Calculated properties

According to HSEsol, h-holmium manganite has a c$_{33}$ of 367 GPa, a c$_{44}$ of 110 GPa and a c$_{66}$ of 63.3 GPa. At the r2SCAN+rVV10 level, BGO (BGO) shows a crystal cohesive energy of 4.63 eV/atom. At the revPBE level, calcite-type zinc carbonate shows a volume per atom of 10.1 Å3/atom. As measured, it has a volume of 9.39 Å³/atom (diffraction). According to OFR2, B2 nickel monoaluminide (Pm$\bar{3}$m) has a B$_0$ of 174 GPa. Experiment gives NiAl (Pm-3m) a bulk modulus of 166 GPa. At the DFT-PBEsol level, gamma-indium monoselenide shows a volume per atom of 29.3 Å3/atom. According to revPBE, (NH$_4$)$_6$Sb$_4$(SO$_4$)$_3$F$_{12}$ (P3) (remark: it relaxed far from the starting structure) has a lattice constant a of 20.335 Å and a unit-cell parameter c of 7.246 Å. As measured, it has a = 16.993, c = 7.514 Å (trigonal, single crystal, 153 K, X-ray diffraction). At the G0W0@HSE06 level, BiPS$_4$ (bismuth thiophosphate) (Ibca) (structure relaxed with r2SCAN+rVV10) shows a calculated minimum direct energy gap of 2.66 eV. At the BEEF-vdW level, corundum-type Ti2O3 (R-3c) shows a volume per atom of 10.6 Å3/atom. As measured, it has a volume of 10.44 Å³/atom (diffraction). According to vdW-DF3-opt2, δ-aluminium oxyhydroxide (Pmn2$_1$) has a lattice constant a of 2.848 Å, a b of 4.227 Å and a unit-cell parameter c of 4.732 Å. Experiment gives it a = 2.832, b = 4.224, c = 4.713 Å (diffraction, on the paper's own axes). According to r2SCANh, Sr$_3$Cr$_2$O$_8$ (R$\bar{3}$m) has a volume per atom of 13.8 Å3/atom. In the lab, it shows a volume of 13.89 Å³/atom (diffraction). According to DFT-r2SCAN, CeTe$_3$ (cerium tritelluride) (Cmcm) has a crystal cohesive energy of 3.87 eV/atom. According to DFT-PBE, perovskite holmium cobaltite has a lattice constant a of 5.498 Å, a b of 7.377 Å and a unit-cell parameter c of 5.127 Å. In the lab, HoCoO3 (Pnma) shows a = 5.416, b = 7.375, c = 5.144 Å (diffraction, on the paper's own axes).